Simulation summary

When Sc2O3 (bixbyite, Ia-3) is measured, the band gap is 6.3 eV. When Sc2O3 [R-3] is calculated with optB88-vdW, the theoretical VBM–CBM gap is 4.16 eV.

When bulk AlAs (F-43m) is measured, the band gap is 2.16 eV. When the (10-10) surface of WZ AlAs (slab thickness = 14.0 Å) is calculated with GLLB-SC, the theoretical VBM–CBM gap is 2.71 eV.

When KNaNbO6Ta [F-43m, No. 216] is calculated with GGA-PBE, the theoretical VBM–CBM gap is 1.84 eV.

We ran PBE0@PBE on LiNaNb2O6 [R3, No. 146] and found that its theoretical VBM–CBM gap is 6.73 eV.

In the lab, Ga0.75Al0.25As (alloy, F-43m) shows a band gap of 1.81 eV (film, 300 K, direct, reflectivity). We ran SCAN on the (010) surface of ordered Ga0.75Al0.25As [Cm, No. 8] (slab thickness = 8.1 Å) and found that its theoretical VBM–CBM gap is 1.65 eV.

In experiments on AsB (cubic, F-43m), the band gap is 2.1 eV (single crystal, (110) face, approximate, interior of cleaved surface, p-type, possible tip-induced band bending, scanning tunnelling spectroscopy). We ran GGA-PBEsol on the (110) surface of cubic AsB (slab thickness = 5.1 Å) and found that its theoretical VBM–CBM gap is 0.00 eV.

We ran HSE06 on AlGaO6Sc2 [Cm, No. 8] and found that its theoretical VBM–CBM gap is 4.54 eV.

When the (010) surface of PPdTe [Cm, No. 8] (slab thickness = 9.1 Å) is calculated with GGA-PBE, the theoretical VBM–CBM gap is 0.00 eV.

When the (11-20) surface of Ge5SSe2Te2 [R3m, No. 160] (slab thickness = 4.0 Å) is calculated with WC, the theoretical VBM–CBM gap is 0.79 eV.

When AlGaInN3 [P21, No. 4] is calculated with HSE06@PBE, the theoretical VBM–CBM gap is 2.87 eV.

We ran HSE06@PBE on a freestanding sheet of CGe [P-6m2, No. 187] (3-layer) and found that its theoretical VBM–CBM gap is 2.23 eV.

When S4Se4Sn3Ti [R3m, No. 160] is calculated with HSEsol, the theoretical VBM–CBM gap is 0.58 eV.

We ran HSE06@PBE on KNaNb2O6 [R3, No. 146] and found that its theoretical VBM–CBM gap is 4.27 eV.

As measured, bulk S2Sn (4-layer polytype, P63mc) has a band gap of 2.22 eV (optical absorption). When a freestanding sheet of 4H-S2Sn [P63mc, No. 186] (5-layer) is calculated with HSE06@PBE, the theoretical VBM–CBM gap is 2.00 eV.

Experimentally, BrCu (F-43m) has a band gap of 2.94 eV (cubic, 300 K, direct). When γ-BrCu [F-43m, No. 216] is calculated with GGA-PBE, the theoretical VBM–CBM gap is 0.44 eV.

When LuYO3 [P3m1] is calculated with revTPSS, the theoretical VBM–CBM gap is 4.21 eV.